Formula  Space group  System  Theory  Remark  Result  observed
SrPbNb2O6  No. 225  -  DFT (PBEsol)  -  heat of formation -2.49 eV/atom  -
rutile-type zirconium oxide  No. 136  Bi_Zr defect, substituted fraction x = 1/8  r2SCAN meta-GGA  -  a-axis length 4.895 angstrom; cell length c 3.292 angstrom; mean dopant-site bond length (CN = 6) 2.217 angstrom; per-atom volume change ΔV/V0 2.228 %  -
(110) Heusler MnNi2Sb surface  -  6.3 Å thick film  r²SCAN+rVV10  -  average DOS within approximately ±0.2 eV of the Fermi level 0.689 states/eV per atom; near-EF spin polarization -19.44 %; maximum site-projected spin moment 4.068 Bohr magnetons  -
(11-20) MgAu2TiGe2 surface  No. 160  8.6 Å thick film  PET-OMAD-S (machine-learned potential)  -  surface energy per unit area 1.25 J/m²  -
(11-20) ordered AlP0.25As0.5Sb0.25 surface  No. 160  4.1 Å thick film  DFT (PBEsol)  -  E_vac − E_CBM 3.80 eV  -
CuTe  Fm-3m  (110) surface, 3.8 Å film  PBE+D3(BJ)  -  average DOS within approximately ±0.2 eV of the Fermi level 1.154 states/eV per atom  -
ZrHf5C6  No. 12  -  PET-MAD-S 1.6 (machine-learned potential)  -  Hill-averaged shear modulus GH 172.1 GPa; Hill-averaged Young's modulus 407.4 GPa; maximum zone-centre phonon frequency ω_max of the modelled cell 678.5 cm⁻¹; isotropic Poisson ratio (VRH) 0.184; polycrystalline P-wave velocity 6.191 km s⁻¹; transverse wave speed cT in a polycrystalline solid 3.854 km s⁻¹  -
BaSrTi2O6  Cm  Sn substituting for Ti (site 1 of 2), 1 in 6  DFT (PBEsol)  doubtful  substitutional energy 4.70 eV  -
ordered W0.5Mo0.5PAs  No. 8  Te_As defect (5-fold site), with 12.5% tellurium  r2SCAN meta-GGA  -  average DOS within approximately ±0.4 eV of the Fermi level 0.240 states/eV per atom  -
ordered Ga1.5Al0.5NAs  No. 156  Mg_Al defect, substituted fraction x = 1/4  DFT (PBE)  -  substitutional energy 0.74 eV  -
α-cristobalite-like CO2  P41212  (001) surface, 8.5 Å film  B3LYP  -  calculated direct gap Eg,dir 8.066 eV  -
Ti2CN  No. 12  -  DFT (PBE)  -  calculated band gap 0.00 eV  -
Al5Sb4Bi  No. 119  Bi_i^{×} defect, 50-atom simulation cell, with respect to the elemental phases  DFT (PBE)  -  formation energy E_f 2.97 eV  -
Si2CGe  R3m  neutral Ge vacancy (site 2 of 2), 32-atom cell  SCAN  doubtful: the average over energy may be far from the value at the Fermi level itself, and can even change the other way  average DOS within approximately ±0.4 eV of the Fermi level 0.148 states/eV per atom  -
(110) Pb4SnSe5 surface  No. 139  12.1 Å thick film  DFT (PBEsol)  -  mean distance to the closest neighbouring atom 2.865 angstrom; geometric slab thickness excluding atomic radii 9.103 angstrom; minimum nearest-neighbour distance 2.772 angstrom  -
δ-MoN  P63mc  S substituting for N (site 2 of 2), 1 in 16  DFT (PBE)  -  average DOS within approximately ±0.4 eV of the Fermi level 0.432 states/eV per atom  -
natroxalate (NaCO2)  -  (001) surface plane, 20.8 Å thick film  SevenNet-0+D3(BJ) (machine-learned potential)  -  surface energy per unit area 1.50 J/m²  -
Na4ZrCO6  No. 5  -  HSE06@PBE  -  calculated direct gap Eg,dir 5.177 eV  -
ordered BiSbSe1.5Te1.5  No. 12  -  MACE-MPA-0+D3(BJ) (machine-learned potential)  without LO-TO splitting  top zone-centre optical mode 183 cm⁻¹  -
Nb  -  (001) film, about 12 Å thick  DFT (PBE)  -  average DOS within approximately ±0.2 eV of the Fermi level 1.321 states/eV per atom  -
(111) fcc cobalt surface  -  16.1 Å thick film  WC  doubtful: it includes the strain energy of another functional's geometry  surface energy per unit area 2.45 J/m²  Co (Fm-3m): mean surface energy 1.95 J/m² (solid-vapour, near melting point)
MnHgSeTe  P3m1  (11-20) surface, 4.4 Å film  DFT (PBEsol)  not the ground state  magnetic moment per atom 1.25 μB per atom  -
IrSi (iridium monosilicide)  No. 198  (001) surface plane, 7.1 Å thick film  DFT (PBE)  -  WF 4.68 eV  IrSi (Pnma): work function 5.08 eV (photoemission in UHV)
AgIn  No. 12  -  DFT (PBE)  -  V/N 21.8 Å^3/atom  -